Computed values

crystal & space group & case & theory & remark & result & lab value \\
\hline
ordered GaP$_{0.25}$As$_{0.25}$Sb$_{0.5}$ & #8 & (001) in-plane biaxial strain of -3% & MACE-MPA-0 (machine-learned potential) & - & strain-induced change in total energy 14.46 meV atom⁻¹; mean in-plane stress (negative in compression) -3.061 GPa & - \\
BaHI & #129 & applied [100]–[001] shear of +2.25% & r2SCAN & - & effective mass of electrons 0.46 m_e & - \\
ordered MoSe$_{0.75}$Te$_{1.25}$ & #156 & - & PBE & - & calculated E$_{g}$ 0.5 eV & - \\
Ti$_{2}$HfBa$_{3}$O$_{9}$ & #35 & - & PBEsol & - & calculated E$_{g}$ 2.2 eV & - \\
ordered HfS$_{1.2}$Se$_{0.8}$ & #156 & (0001) in-plane biaxial strain of -2% & SevenNet-0+D3(BJ) (machine-learned potential) & - & V/N 22 A^3/atom & - \\
monoclinic YLiO$_{2}$ & - & (001) in-plane biaxial strain of +2.4%, no out-of-plane cell relaxation & GLLB-SC & - & effective mass of electrons 0.53 m_e & - \\
NiAs-type PtBi & P63/mmc & - & PBE & - & unit-cell parameter a 4.431 Å; unit-cell parameter c 5.565 Å; volumetric mass density 14.18 g/cm³; mean NN distance 2.847 Å & a = 4.31, c = 5.49 Å (NiAs type) \\
Al2AsP & R3m & - & PBEsol+D3(BJ) & - & formation energy from the elements -0.4 eV/atom & - \\
NbTaSe$_{5}$ & #25 & - & PBEsol & - & effective mass of electrons 0.73 m_e & - \\
CuAu-ordered InCuSe$_{2}$ & - & ε_[001] = +2%, uniaxial & HSE06 & - & calculated direct band gap 0.578 eV & unstrained InCuSe2 (chalcopyrite, I-42d): band gap = 1.02 eV \\
SbNbC$_{2}$ & - & sheet, uniaxial strain of +2.4% in the sheet plane, transverse to the shortest primitive vector, no Poisson relaxation & PBE & - & effective mass of electrons 0.28 m_e & - \\
Si$_{2}$GeO$_{6}$ & #21 & (010) in-plane biaxial strain of +1% & PBEsol & doubtful & harmonic average of the effective mass of holes over crystal directions 2.818 m_e & - \\
rock-salt BaSe & Fm-3m & - & PBE & - & calculated E$_{g}$ 2.0 eV & band gap = 3.42 eV (NaCl structure, 2 K, indirect, X-Gamma) \\
C15 Ir$_{2}$Sc & - & - & PET-OMat-S (machine-learned potential) & - & V/N 17 A^3/atom & volume = 16.53 Å³/atom (diffraction) \\
ordered In$_{0.5}$Ga$_{0.5}$As & #156 & - & PBE+D3(BJ) & - & lowest q = 0 optical phonon frequency ν$_{opt}$ (minus sign if imaginary) 53.45 1/cm & - \\
Fe$_{8}$CN & #225 & - & HSE06 & - & calculated E$_{g}$ 0.0 eV & - \\